First-principles data

When Cs3Sn2I9 (R3m, no. 160) is calculated with r2SCAN+rVV10, the volume is 43.6 Å³ per atom.
We ran r2SCAN on Ca2Pd3Be (P6_3/mmc, no. 194) and found that its volume is 17.7 Å³ per atom.
We ran r2SCANh on La3CdAlS7 (P63) and found that its volume is 23.5 Å³ per atom.
We ran r2SCAN on Na2ThTeO6 (P2_1, no. 4) and found that its volume is 13.4 Å³ per atom.
We ran r2SCAN on Mn2SiO6 (P42/mnm) and found that its volume is 8.7 Å³ per atom.
When RuRhGaGe2 (Pcca) is calculated with r2SCAN, the volume is 15.2 Å³ per atom.
When Rb2SbBrCl4 (P1) is calculated with r2SCAN+rVV10, the volume is 31.6 Å³ per atom.
We ran PBE on PtSnSe (R3, no. 146) and found that its volume is 21.5 Å³ per atom.
We ran r2SCAN+U on Cs2Ta2VO8 (P4bm, no. 100) and found that its volume is 15.5 Å³ per atom.
We ran r2SCAN+rVV10 on BaZn2Ge2 (I4/mmm, no. 139) and found that its volume is 21.3 Å³ per atom.
We ran r2SCAN+D4 on Ti2AsTe2 (P-3m1) and found that its volume is 23.5 Å³ per atom.
When RhVF6 (R-3) is calculated with r2SCAN+U, the volume is 12.0 Å³ per atom.
Experiment gives VMoO5 (P4/n) a volume of 13.30 Å³/atom (diffraction). When VMoO5 (P4/n, no. 85) is calculated with r2SCAN+U, the volume is 13.1 Å³ per atom.
When YSc3O5 (Cmcm, no. 63) is calculated with PBE, the volume is 11.9 Å³ per atom.
When Sr2MnRu3Ge4 (C2, no. 5) is calculated with PBE, the volume is 20.7 Å³ per atom.
We ran PBE on SrB6 (Pm-3m) and found that its volume is 10.6 Å³ per atom.